Simulation summary

cubic calcium stannate by GW (G0W0@PBEsol) => calculated Eg 3.6 eV; vs observed: CaSnO3 (perovskite, Pnma): optical gap = 4.44 eV
NbMo2ReS8 (space group P3m1) by PBE+D3(BJ) => formation energy per atom -0.9 eV/atom
AuBiTeSe (space group R3m, No. 160) by DFT-r2SCAN => density of electronic states g(E) within roughly 0.2 eV on either side of the Fermi level 0.269 states/eV per atom, avg. Fermi velocity vF 7.591 10⁵ m/s
Ge3SSe2 (space group I4/mmm, No. 139) by DFT-PBE => volume per atom 22 Å3/atom
Mg2Cd3SeTe4 (space group R3m, No. 160) by DFT-PBE => harmonic mean of the directional hole effective masses 0.259 m₀
Ti2NbCo2Al3 (space group Pmm2, No. 25) by DFT-PBE => a 4.029 Å, length of lattice vector b 4.041 Å, c-axis lattice parameter 7.195 Å, density ρ 5.492 g cm⁻³, ⟨dNN⟩ 2.590 Å, smallest first-neighbour distance of niobium 2.602 Å
Mg2Ho3V6 (space group Im-3m) by DFT-PBE => volume per atom 19 Å3/atom
Ni4HgGe (space group P-6m2, No. 187) by DFT-PBEsol => density of electronic states g(E) within roughly 0.2 eV on either side of the Fermi level 0.685 states/eV per atom
Ba2SnS4 (space group Ama2, No. 40) by PET-MAD-S 1.6 (machine-learned potential) => incompressibility 31 GPa
HfZrTiN3 (space group P3m1, No. 156), (0001)-plane biaxial strain: +1.5% by PET-OMat-S (machine-learned potential) => energy relative to the unstrained structure 6.440 meV atom⁻¹, average in-plane stress (tensile positive) 6.093 GPa
Sr3V7B2 (space group P63/mmc, No. 194) by DFT-PBE => formation energy per atom 0.5 eV/atom
germanium monosulfide (GeS), two-dimensional (2D) nanosheet, biaxial in-plane strain ε = +1.2% by DFT-PBE (remark: doubtful: it relaxed to a cell whose proportions differ from the given one's by over 8%) => ionization potential (IP) 5.1 eV
MgZnO2 (space group Cm, No. 8), at p = 12 GPa by PBE0 => calculated Eg 4.7 eV; vs observed: Mg0.5Zn0.5O (alloy): band gap = 4.5 eV (film, metastable solid solution)
CdZnTe2 (space group I-42d) by DFT-r2SCAN => calculated Eg^dir 1.419 eV
Ge2N2O (space group Cmc21, No. 36), +2.4% biaxial strain parallel to (100), zero out-of-plane strain by MACE-MPA-0 (machine-learned potential) => energy relative to the unstrained structure 9.777 meV atom⁻¹, average in-plane stress (tensile positive) 4.454 GPa
Au3Ag5Sn8 (space group Pm, No. 6) by MACE-MPA-0 (machine-learned potential) => formation energy per atom -0.1 eV/atom
Ta2WMo2 (space group Fmmm, No. 69), uniaxial strain ε = +0.8% along [001] by PET-OMAD-S (machine-learned potential) => volume per atom 16 Å3/atom
V3Se4, sheet by PW91 => E_vac − EF 5.0 eV
yttria (Y2O3) (space group R-3c, No. 167) by RPBE => volume per atom 15 Å3/atom; vs observed: Y2O3 (Ia-3): volume = 14.90 Å³/atom (295 K, diffraction)
NbZrSi2O8 (space group I-4m2, No. 119) by TPSS => calculated Eg 0.0 eV
Cs2V2Al2O7 (space group Cm) by DFT-r2SCAN => maximum local spin moment 1.360 μ_B
rock salt hafnium carbide, -3% biaxial strain parallel to (001), zero out-of-plane strain by PET-OMat-S (machine-learned potential) (remark: without LO-TO splitting) => highest phonon wavenumber at q = 0 (without LO–TO splitting) 472 cm-1
C3Si (space group P3m1, No. 156), shear strain of +3.6% between the [0001] and [1-100] directions by DFT-PBEsol => low-frequency dielectric constant 9
lead selenide (PbSe) (space group Cmcm, No. 63), uniaxial strain ε = +1.2% along [100] by DFT (LDA) => min. optical phonon freq. at Γ (imag. as negative) 33.11 cm-1
YScAlN3 (space group Imm2, No. 44), uniaxial strain ε = +3.6% along [001] by DFT (LDA) (remark: doubtful: the gap is so narrow that the bands may be inverted) => me* 0.29 m₀
lanthanum zirconate (La2Zr2O7) (space group Fd-3m, No. 227) by DFT-PBEsol => a 10.73 Å, density ρ 6.151 g cm⁻³, ⟨dNN⟩ 2.156 Å; vs observed: a = 10.793 Å (298 K), density = 6.0941 g/cm³ (pyrochlore, ceramic, theoretical density from XRD cell, X-ray lattice parameter)
HgZnO2 (space group P3m1, No. 156) by MACE-MPA-0 (machine-learned potential) => formation energy per atom -0.9 eV/atom
Ag2Pb3 (space group P-3m1, No. 164) by PET-OMat-S (machine-learned potential) => incompressibility 44 GPa
Cd4SSeTe2 (space group Pm, No. 6), at p = 1 GPa by HSE06@PBE => calculated Eg 1.1 eV
calcium metavanadate (CaV2O6) (space group C2/m, No. 12) by DFT-r2SCAN (remark: doubtful) => harmonic mean of the directional hole effective masses 5.903 m₀
La4Al3FeO12 (space group Im-3m, No. 229), (001)-plane biaxial strain: -1.2% by DFT (LDA) => maximum local spin moment 4.040 μ_B
MoCrO4 (space group Cmm2, No. 35), uniaxial strain ε = -1% along [100] by DFT-PBE => density of electronic states g(E) within roughly 0.4 eV on either side of the Fermi level 0.287 states/eV per atom, maximum local spin moment 2.546 μ_B, energy relative to the unstrained structure 1.650 meV atom⁻¹, longitudinal stress in uniaxial tension (+) or compression (−) -4.654 GPa